Computed values

1. orthorhombic Ag2WO4 (Pnn2), geometry optimized with r2SCAN: G0W0@PBE calculated VBM–CBM gap 3.02 eV [measured: optical gap = 3.22 eV (at an unstated temperature, on a commercial sample)]